We ran SevenNet-0 (machine-learned potential) on Zn5S3Se2 in R3m and found that its average volume per atom is 21.6 Å³/atom. Experimentally, FeNi3 (Pm-3m) has a volume of 11.14 Å³/atom (diffraction). When L12 FeNi3 is calculated with EAM (force field), the average volume per atom is 10.4 Å³/atom. When ordered Sr0.25Ca0.75 in Pm-3m is calculated with SevenNet-l3i5 (machine-learned potential), the average volume per atom is 45.4 Å³/atom. We ran PBEsol on ordered In0.4Al0.6Sb in Imm2 and found that its average volume per atom is 31.3 Å³/atom.